Simulation summary

Calculations on RuVCN (P3m1) with PBE+SOC (remark: doubtful: it includes the strain energy of another functional's geometry) yield an enthalpy of formation of -0.20 eV per atom.
Calculations on IGZO (R3m) (-1% (0001) biaxial strain) with DFT-PBEsol yield an E_strained − E_unstrained of 2.115 meV/atom and an average of the two in-plane principal stresses (tension taken as positive) of -2.849 GPa.
With DFT-r2SCAN, we obtain for Ba3La2S6 (I4/mmm) a computed direct gap Eg,dir of 2.599 eV.
With GFN1-xTB (tight binding), we obtain for an isolated sheet of Pt3GeSe4 a computed band gap of 0.00 eV.
Calculations on LiCuS (F-43m) with DFT-PBEsol yield a mh* (harmonic average over directions) of 0.441 m₀, a Hill shear modulus of 45.24 GPa, a Young's modulus (Voigt–Reuss–Hill average) of 113.6 GPa, a C11 of 127.0 GPa and a C12 of 52.42 GPa.
Calculations on Sn2Co (I4/mcm) with DFT-PBEsol (remark: doubtful) yield an in-plane Drude plasma frequency of 4.887 eV.
Calculations on In4Al2N4AsP (Cm) (uniaxial [010] strain of +3%) with DFT (LDA) yield a volume per atom of 16.9 Å3/atom.
Calculations on Hf2SnSiO8 (I-4m2) with DFT-PBEsol yield a K0 of 212 GPa.
Calculations on FePtPdNi (P2/m) (+4.5% uniaxial strain along [100]) with PET-OMat-S (machine-learned potential) yield a volume per atom of 13.3 Å3/atom.
With MACE-MPA-0 (machine-learned potential), we obtain for CoCu3 (P-6m2) a Hill shear modulus of 49.90 GPa, a Young's modulus (Voigt–Reuss–Hill average) of 134.2 GPa, a C11 of 225.7 GPa, a C12 of 138.3 GPa, a C13 of 79.66 GPa and a C33 of 250.0 GPa.
Calculations on TaNbC2 (P-6) (+2.4% biaxial strain in the (0001) plane) with vdW-DF-cx yield a near-Fermi-level density of states (DOS, window half-width ≈ 0.4 eV) of 0.557 states/eV per atom.
With PBE0@PBE, we obtain for KLaHf2O6 (Pmm2) a computed band gap of 6.37 eV.
With DFT-PBEsol, we obtain for VCrB7C (Pm) (+0.75% biaxial strain in the (001) plane) a largest C–ligand distance in the first coordination shell of 1.790 Å and an out-of-plane strain ε⊥ for the (001) orientation of -0.147 %.
Calculations on NiCr2Se4 (Fd-3m) (uniaxial [001] strain of +0.75%) with DFT-PBE (remark: doubtful) yield a near-Fermi-level density of states (DOS, window half-width ≈ 0.4 eV) of 0.551 states/eV per atom, a spin polarization ratio near the Fermi energy of 56.83 %, a maximum atom-resolved spin moment of 2.783 μ_B, an E_strained − E_unstrained of 0.161 meV/atom and a uniaxial stress (+ tensile, − compressive) of 0.422 GPa.
With DFT-PBEsol, we obtain for manganese selenide (P63/mmc) a maximum atom-resolved spin moment of 3.851 μ_B.
With WC, we obtain for palladium monosilicide (P213) a near-Fermi-level density of states (DOS, window half-width ≈ 0.2 eV) of 0.315 states/eV per atom.
With DFT-PBEsol, we obtain for MnFePt6 (P4/mmm) a volume per atom of 14.4 Å3/atom.
Calculations on CdSnSeTe (P4/mmm) with vdW-DF-cx yield a volume per atom of 27.2 Å3/atom.
Calculations on HfNbCN (P3m1) with DFT-PBE yield a lowest Γ-point phonon frequency excluding acoustic modes (imaginary reported as negative) of 157.8 cm⁻¹.
With DFT-PBE, we obtain for HfTiN2 (P4/mmm) a volume per atom of 10.7 Å3/atom.
With DFT-PBEsol, we obtain for Ca2MoFeSi2 (P-4m2) (under an applied pressure of 1.5 GPa) a near-Fermi-level density of states (DOS, window half-width ≈ 0.2 eV) of 0.674 states/eV per atom, a spin polarization ratio near the Fermi energy of 26.97 % and a maximum atom-resolved spin moment of 2.073 μ_B.
Calculations on Pt2VPdGe2Si2 (Pm) with AM05 (remark: doubtful: it includes the strain energy of another functional's geometry) yield an enthalpy of formation of -0.45 eV per atom.
Calculations on sodium niobate (R3m) (uniaxial [0001] strain of +0.8%) with DFT-PBEsol yield a strain averaged over the two transverse directions of -0.217 %.
With rev-vdW-DF2, we obtain for MoSeTe (P-3m1) (+1.5% (0001) biaxial strain, out-of-plane dimension fixed) an average nearest-neighbor distance of 2.619 Å, a shortest Mo–neighbor distance in the first coordination shell of 2.563 Å and a largest Mo–ligand distance in the first coordination shell of 2.730 Å.
Calculations on Pb2RuSnO6 (P4/mmm) with MACE-MPA-0 (machine-learned potential) yield a lowest Γ-point phonon frequency excluding acoustic modes (imaginary reported as negative) of -88.16 cm⁻¹.
With HSE06@PBE, we obtain for Ba3SnS5 (I4/mcm) (+2% (001) biaxial strain) a computed direct gap Eg,dir of 2.719 eV.
With SevenNet-l3i5 (machine-learned potential), we obtain for Na2KTe3 (P-62m) a volume per atom of 36.9 Å3/atom.
Calculations on Ga4SeS3 (Pm) with DFT-r2SCAN (remark: doubtful: it includes the strain energy of another functional's geometry) yield an enthalpy of formation of -0.69 eV per atom.
With DFT-r2SCAN, we obtain for lithium sulfate (Fddd) (remark: without LO-TO splitting) a maximum zone-center phonon frequency (no LO-TO splitting) of 1167 cm⁻¹. Experimentally, Li2SO4 (P21/c) has a highest zone-centre phonon of 1194 cm⁻¹ (Raman).
Calculations on RuPd2Ir3Si3 (Amm2) with DFT-r2SCAN yield a volume per atom of 14.2 Å3/atom.
With GFN1-xTB (tight binding), we obtain for willemite-II silicon nitride (I-43d) (ε = +2% along [001], all other strain components zero) a computed direct gap Eg,dir of 4.748 eV. Experimentally, unstrained Si3N4 (Fd-3m) has a band gap of 5.05 eV.
With DFT-PBE, we obtain for SnSiO4 (P63) (-1% (0001) biaxial strain) an E_strained − E_unstrained of 0.731 meV/atom and an average of the two in-plane principal stresses (tension taken as positive) of -0.508 GPa.